How well do first-principles methods describe Ho(OH)2Cl (P21/m)?

Volume: calculated: PBEsol 11.44 Å³/atom; optB86b-vdW 11.61 Å³/atom; mBEEF 12.22 Å³/atom; r²SCAN+rVV10 11.43 Å³/atom; r²SCAN 11.78 Å³/atom; SevenNet-l3i5 (machine-learned potential) 12.12 Å³/atom | lab: 11.86 Å³/atom (140 K, diffraction)